DFT results

AM05 run on B₄NP₂As [Amm2], at 8 GPa finished: V/N = 10.2 A^3/atom
PBEsol run on manganese titanate (MnTiO₃) [R3c], under biaxial strain of -0.75% in the (0001) plane finished: V/N = 10.4 A^3/atom; vs expt.: unstrained MnTiO3 (R-3): volume = 10.89 Å³/atom (diffraction)